r2SCAN+D3(BJ) gives BaHN in Pnma (remark: without LO-TO splitting) a maximum zone-center phonon frequency (no LO-TO splitting) of 3264 cm-1.

HSE12 predicts that rhombohedral niobium gallium phosphide (Nb$_{2}$GaP) in R-3m (remark: without LO-TO splitting) has a maximum zone-center phonon frequency (no LO-TO splitting) of 442 cm-1.

PET-OMat-S (machine-learned potential) predicts that In2Ga3As5 in Imm2 (remark: without LO-TO splitting) has a maximum zone-center phonon frequency (no LO-TO splitting) of 243 cm-1. When In0.4Ga0.6As (alloy, F-43m) is measured, the highest zone-centre phonon is 260 cm⁻¹ (far-infrared reflectivity).

GGA-PBEsol gives orthorhombic niobium disilicide in Cmcm (-1.2% biaxial strain parallel to (001)) (remark: without LO-TO splitting) a maximum zone-center phonon frequency (no LO-TO splitting) of 449 cm-1.

GGA-PBEsol predicts that monoclinic barium calcium lead sulfide (BaCa$_{2}$Pb$_{3}$S$_{6}$) in C2/m (remark: without LO-TO splitting) has a maximum zone-center phonon frequency (no LO-TO splitting) of 251 cm-1.

optB88-vdW gives Li2O in Fm-3m (remark: without LO-TO splitting) a maximum zone-center phonon frequency (no LO-TO splitting) of 524 cm-1. In experiments on it, the highest zone-centre phonon is 520 cm⁻¹ (antifluorite, powder, Raman spectroscopy).

MACE-MPA-0 (machine-learned potential) gives tetragonal TaIrCoNi intermetallic in I-4m2 (in the TaIrPtNi lattice) (remark: without LO-TO splitting) a maximum zone-center phonon frequency (no LO-TO splitting) of 161 cm-1.

HSE predicts that Au3VSe4 in P-43m (-0.75% biaxial strain in the (110) plane) (remark: without LO-TO splitting) has a maximum zone-center phonon frequency (no LO-TO splitting) of 300 cm-1.

r2SCAN+rVV10 predicts that SnSO in P21212 (on the lattice of PbSO) (remark: without LO-TO splitting) has a maximum zone-center phonon frequency (no LO-TO splitting) of 561 cm-1.

PET-OMat-S (machine-learned potential) predicts that monoclinic gold tin bismuth antimonide (Au$_{3}$Sn$_{6}$BiSb$_{2}$) in C2/m (uniaxial [001] strain of -1.5%) (remark: without LO-TO splitting) has a maximum zone-center phonon frequency (no LO-TO splitting) of 119 cm-1.

DFT-LDA gives SnFBr in C2/m (at 4 GPa) (remark: without LO-TO splitting) a maximum zone-center phonon frequency (no LO-TO splitting) of 274 cm-1.

r²SCAN predicts that monoclinic sodium nickel oxide in P2$_{1}$/c (remark: without LO-TO splitting) has a maximum zone-center phonon frequency (no LO-TO splitting) of 585 cm-1.

PET-OMAD-S (machine-learned potential) predicts that Zn4OTe3 in P-43m (remark: without LO-TO splitting) has a maximum zone-center phonon frequency (no LO-TO splitting) of 342 cm-1.

r²SCAN predicts that trigonal Cs$_{3}$ClBr$_{2}$ in P-3m1 (remark: without LO-TO splitting) has a maximum zone-center phonon frequency (no LO-TO splitting) of 123 cm-1.

HSE06+D3(BJ) predicts that triclinic SbPO$_{2}$F$_{6}$ in P-1 (remark: without LO-TO splitting) has a maximum zone-center phonon frequency (no LO-TO splitting) of 1238 cm-1.

r²SCAN gives trigonal ordered CdSe$_{0.625}$Te$_{0.375}$ in P3m1 (remark: without LO-TO splitting) a maximum zone-center phonon frequency (no LO-TO splitting) of 195 cm-1.